Crystal & Symmetry & System & Method & Remark & Mean atomic volume [A^3/atom] & expt. \\
\hline
Hf$_{2}$Zr$_{5}$C$_{3}$N$_{4}$ & R3m & - & DFT-PBEsol & - & 12 & - \\
HfZrPtS$_{6}$ & Cm & - & r2SCAN+rVV10 & - & 21 & - \\
IrIn$_{6}$O$_{12}$ & R-3 & +1% [0001] uniaxial strain & DFT-r2SCAN & - & 12 & - \\
Hf$_{2}$TiVO$_{8}$ & Pmm2 & +0.8% [010] uniaxial strain & DFT-r2SCAN & - & 13 & - \\
TaNb$_{2}$Mo$_{2}$W$_{6}$ & Cm & -2% equibiaxial strain in (100) & DFT-r2SCAN & - & 16 & - \\
WC$_{2}$ & R-3m & - & PET-OMat-S (machine-learned potential) & - & 9 & - \\
Mg$_{2}$InSbO$_{6}$ & R3 & +1% [0001] uniaxial strain & DFT-r2SCAN & - & 11 & - \\
C$_{16}$H$_{24}$Br$_{4}$CuN$_{2}$ & C2 & - & r2SCAN+D3(BJ) & - & 11 & - \\
C7H11NO4 & P21 & - & rVV10 & - & 8 & volume = 8.09 Å³/atom (100 K, diffraction) \\
Fe$_{2}$AlB$_{2}$ & Cmmm & parallel spin alignment & DFT-r2SCAN & doubtful & 9 & Fe2AlB2 (Cmmm): volume = 9.28 Å³/atom (diffraction) \\
C$_{4}$H$_{2}$N$_{4}$S$_{4}$ & C2/c & at p = 4.5 GPa & r2SCAN+D3(BJ)-ATM & - & 12 & C4H2N4S4 (C2/c) at ambient pressure: volume = 15.05 Å³/atom (291 K, diffraction) \\
CsBrF6 & R-3m & +3% uniaxial strain along [0001] & DFT-r2SCAN & - & 19 & unstrained CsBrF6 (R-3): volume = 17.48 Å³/atom (diffraction) \\
CaCu$_{4}$In & F-43m & at p = 4 GPa & MS1 & - & 15 & - \\
NiTi$_{2}$S$_{4}$ & C2/m & - & DFT-r2SCAN & - & 16 & - \\
Cs$_{2}$CdTiO$_{4}$ & I-4 & - & vdW-DF3-opt2 & - & 20 & - \\
Cu$_{3}$Li & Pm-3m & - & optB86b-vdW & - & 12 & - \\
ZnGa$_{2}$SnN$_{4}$ & Pm & - & DFT (LDA) & - & 12 & - \\
InAl$_{5}$As$_{5}$Sb & Cm & -0.8% [010] uniaxial strain & PET-OMat-S (machine-learned potential) & - & 25 & - \\
Nb5Ag2 & I4/mmm & - & DFT-r2SCAN & - & 18 & - \\
HfZrC2 & P-6m2 & - & SOGGA & - & 12 & - \\
BaCu$_{2}$O$_{2}$ & I4$_{1}$/amd & -1% [100] uniaxial strain & DFT-r2SCAN & - & 16 & unstrained BaCu2O2 (I41/amd): volume = 16.48 Å³/atom (diffraction) \\
Nb4Mo8IrRh3 & Cm & -1.5% biaxial strain in the (001) plane & DFT-r2SCAN & - & 16 & - \\
C$_{7}$H$_{3}$IN$_{4}$ & P2$_{1}$ & at p = 1.5 GPa & r2SCAN+D3(BJ) & - & 12 & C7H3IN4 (P21) at ambient pressure: volume = 13.22 Å³/atom (100 K, diffraction) \\
Rb$_{2}$TlAlCl$_{6}$ & P4/mmm & - & rev-vdW-DF2 & - & 32 & - \\
chalcopyrite BeCN2 & I-42d & - & HSE03 & - & 6 & - \\
C$_{12}$H$_{12}$Br$_{4}$CuN$_{2}$ & P-1 & - & HSE06+D3(BJ) & - & 12 & volume = 12.62 Å³/atom (120 K, diffraction) \\
V5CoPb2 & P-4m2 & - & DFT-r2SCAN & - & 15 & - \\
UPd5Al2 & I4/mmm, #139 & +1.5% (110) biaxial strain & DFT-PBEsol & - & 16 & - \\
ZrTaMo$_{2}$S$_{8}$ & Pmm2 & +1% equibiaxial strain in (010) & r2SCAN+rVV10 & - & 20 & - \\
Ga$_{3}$Al$_{5}$PAs$_{7}$ & Pm & -1.6% [001] uniaxial strain & PET-OMAD-S (machine-learned potential) & - & 22 & - \\
NaBe2Zn2P3 & R3m & R3m order with 67% unlike pairs & DFT-HSE06 & - & 17 & - \\
Sr$_{2}$AuGa & R3m & - & DFT-r2SCAN & - & 36 & - \\